Computed values

Formula  Symmetry  Case  Theory  Remark  Result  experiment
Fe3VO6  Pna21  -  r2SCAN meta-GGA  -  calculated density 4.98 g/cm³; decomposition energy (negative if stable) 30 meV per atom; E<sub>coh</sub> per atom 5.48 eV atom⁻¹  -
Ba<sub>7</sub>H<sub>12</sub>  P-6  -  a learned potential, on a structure that the potential relaxed and DFT didn't  -  equilibrium volume V<sub>0</sub> from ML force field relaxation only (no DFT relaxation) 18.90 Å3/atom; MLFF formation energy E<sub>form</sub> of the MLFF-optimised structure without DFT re-optimisation -0.512 eV atom⁻¹; MLP-predicted formation energy with respect to competing phases for a structure relaxed by the MLP only, without DFT 72 meV per atom  -
Si<sub>2</sub>TiW<sub>3</sub>  C2/c  -  r2SCAN meta-GGA  -  calculated density 12.49 g/cm³; decomposition energy (negative if stable) 26 meV per atom; E<sub>coh</sub> per atom 6.67 eV atom⁻¹; DOS at E<sub>F</sub> 0.59 per eV per atom  -
PtS<sub>6</sub>SbV  P312  -  r2SCAN+rVV10  -  decomposition energy (negative if stable) 35 meV per atom  -
MnO<sub>52</sub>Ti<sub>25</sub>  I-4  -  r2SCAN+U  the magnetic order is undecided  magnetic moment 0.04 μB per atom  -
Au<sub>2</sub>O<sub>5</sub>TiZr  P1  -  r2SCAN+U  -  magnetic moment 0.00 μB per atom  -
Ba<sub>2</sub>Sn<sub>2</sub>Te  I4/mmm  -  r2SCAN meta-GGA  -  magnetic moment 0.00 μB per atom  -
AuInO<sub>4</sub>Zn<sub>2</sub>  P-6m2  -  r2SCAN meta-GGA  -  magnetic moment 0.00 μB per atom  -
Al<sub>2</sub>CaIr  Cmcm  -  derived from r2SCAN and from the RPA on formation and cohesion (on r2SCAN's orbitals)  -  absolute deviation of the functional's formation energy E<sub>f</sub> from the RPA value 0.08 eV atom⁻¹  -
Se<sub>5</sub>W  R3m  -  r2SCAN+rVV10  -  V/N 22.4 Å3/atom  -
Mg<sub>3</sub>N<sub>3</sub>Y  P6<sub>3</sub>/mmc  -  r2SCAN meta-GGA  -  calculated electronic band gap 1.49 eV  -
Cu<sub>2</sub>LiO<sub>4</sub>V  I-42m  -  r2SCAN+U+rVV10  -  magnetic moment 0.00 μB per atom  -
Ga<sub>5</sub>NiSiSr<sub>2</sub>  P6<sub>3</sub>/mmc  -  r2SCAN meta-GGA  -  V/N 21.4 Å3/atom  -
S<sub>53</sub>W<sub>26</sub>  P1  -  r2SCAN+D4  -  calculated density 7.12 g/cm³  -
Na<sub>2</sub>PRb  Fm-3m  -  LAK  -  E<sub>form</sub> -0.35 eV atom⁻¹  -
NiSbY  F-43m  type: ZrBeSi  derived from the RPA on a second structure type (on r2SCAN's orbitals)  -  unsigned energy difference vs. the ZrBeSi-type structure (RPA) 95 meV per atom  -
orpiment (As<sub>2</sub>S<sub>3</sub>)  -  -  r2SCAN+rVV10  -  B<sub>0</sub> 21 GPa  bulk modulus = 13.3 GPa (monoclinic alpha (orpiment), 300 K, high-pressure powder XRD)
As<sub>2</sub>MgO<sub>6</sub>  P321  no spin  r2SCAN+U  -  V/N 9.5 Å3/atom  -
Li<sub>7</sub>S<sub>2</sub>Sb  Imm2  -  HSE06 hybrid DFT  -  calculated smallest direct gap 1.65 eV; calculated band gap with SOC 1.63 eV  -
Co<sub>13</sub>Pt<sub>3</sub>  Pmm2  -  r2SCAN meta-GGA  -  E<sub>form</sub> -0.06 eV atom⁻¹  -
AuO<sub>2</sub>Ru  Pmn2<sub>1</sub>  -  r2SCAN meta-GGA  -  largest atomic magnetic moment 1.07 μB; saturation magnetisation μ_0M_s 0.00 T; magnitude of the spin polarization at the Fermi level 0.00 %  -
Ag<sub>2</sub>CuP  P1  -  r2SCAN+rVV10  -  magnetic moment 0.00 μB per atom  -
Ni<sub>5</sub>Sr  P6/mmm  -  r2SCAN meta-GGA  -  B<sub>0</sub> 126 GPa  -
InRuO3  C2/c  -  r2SCAN meta-GGA  -  calculated density 7.29 g/cm³; decomposition energy (negative if stable) 180 meV per atom; E<sub>coh</sub> per atom 4.73 eV atom⁻¹  -
AsGePZn  I2<sub>1</sub>2<sub>1</sub>2<sub>1</sub>  light: sun, lifetime: 1, gap: HSE06, bands: semilocal  HSE06, with r2SCAN's spin-orbit correction  -  calculated energy gap of the cell's light-absorbing material 1.62 eV  -
C<sub>4</sub>Hf<sub>3</sub>Ti  Pm-3m  -  r2SCAN with the coupling to phonons  -  electronic heat capacity coefficient γ<sub>el</sub> (r2SCAN functional) 2.63 mJ/(mol K²)  -
In<sub>2</sub>NiSb<sub>3</sub>  C2/c  -  r2SCAN meta-GGA  -  magnetic moment 0.00 μB per atom  -
Hf<sub>3</sub>N<sub>3</sub>O<sub>3</sub>Tm  I2<sub>1</sub>3  -  r2SCAN meta-GGA  4f moments left out  magnetic moment 0.00 μB per atom  -
Ba3Sr13Al8Ru8O48  R3m  -  r2SCAN meta-GGA  -  calculated density 6.00 g/cm³; decomposition energy (negative if stable) 9 meV per atom; E<sub>coh</sub> per atom 5.66 eV atom⁻¹  -
Ba<sub>3</sub>O<sub>9</sub>Sm<sub>4</sub>  R3  -  DD-r2SCANH  4f levels left out  E<sub>g</sub>^dir − E<sub>g</sub> (DD-r2SCANH) 0.03 eV  -
InPtSi<sub>2</sub>  P2<sub>1</sub>/c  -  r2SCAN meta-GGA  -  magnetic moment 0.00 μB per atom  -
Fe2CoSb3  P63/mmc  -  r2SCAN meta-GGA  -  B<sub>0</sub> 90 GPa  -